Simulation summary

According to DFT-LDA, Ca₃P₂As₄Cl₄ in #156 (remark: doubtful: it includes the strain energy of another functional's geometry) has a ΔH_f of -0.83 eV atom⁻¹.
At the GGA-PBE level, LuCo₄Ni in #187 shows a ΔH_f of -0.16 eV atom⁻¹.
According to r²SCAN, MgTe₃ in #113 (remark: doubtful: it includes the strain energy of another functional's geometry) has a ΔH_f of -0.30 eV atom⁻¹.
According to GGA-PBEsol, K₂CuSbCl₆ in #225 has a ΔH_f of -1.26 eV atom⁻¹.
According to PET-OMat-S (machine-learned potential), Al₃P₂As in #9 has a ΔH_f of -0.58 eV atom⁻¹.
At the r²SCAN level, HfZrC₂ in #166 shows a ΔH_f of -1.12 eV atom⁻¹.
At the GGA-PBE level, Ge₃Cr₂As₄ in #194 shows a ΔH_f of 0.20 eV atom⁻¹.
At the GGA-PBE level, NaAg₄Sb₂ in #166 shows a ΔH_f of -0.09 eV atom⁻¹.
At the GGA-PBEsol level, Ti₁₂Pb₂TlSn in #187 shows a ΔH_f of -0.16 eV atom⁻¹.
At the GGA-PBE level, B₃N₂P in #44 shows a ΔH_f of -0.51 eV atom⁻¹.
At the GGA-PBE level, Li6Cl5I in Cmmm (remark: doubtful: it includes the strain energy of another functional's geometry) shows a ΔH_f of -1.72 eV atom⁻¹.
As measured, NbO2 (I41/a) has a formation enthalpy of -2.75 eV/atom (298 K, thermochemical tables). According to AM05, NbO₂ (niobium dioxide) in #141 (remark: doubtful: it includes the strain energy of another functional's geometry) has a ΔH_f of -2.49 eV atom⁻¹.
At the GGA-PBEsol level, VMoN₂ in #187 shows a ΔH_f of -0.96 eV atom⁻¹.
At the DFT-LDA level, In4GaAs5 in Imm2 shows a ΔH_f of -0.22 eV atom⁻¹.
At the GGA-PBEsol level, Hf2NbCN2 in Imm2 shows a ΔH_f of -1.50 eV atom⁻¹.
According to GGA-PBEsol, Th₂FeS₅ in #15 (magnetic ordering: ferromagnetic) has a ΔH_f of -1.59 eV atom⁻¹.